PBEsol+D3(BJ) predicts that kyawthuite (BiSbO$_{4}$) has a mean atomic volume of 12.8 A^3/atom. Measurements on BiSbO4 (C2/c) find a volume of 12.86 Å³/atom (293 K, diffraction).

PBEsol predicts that Ti$_{2}$HfZrSi$_{4}$ [Pmmm] has a mean atomic volume of 15.7 A^3/atom.

PBE predicts that Cd$_{2}$Ca$_{2}$SbAsI$_{2}$ [Fmm2] has a mean atomic volume of 42.2 A^3/atom.

PBE gives InTi$_{2}$C [P6$_{3}$/mmc] ([11$\bar{2}$0] axis strained uniaxially by +2.25%) a mean atomic volume of 15.5 A^3/atom.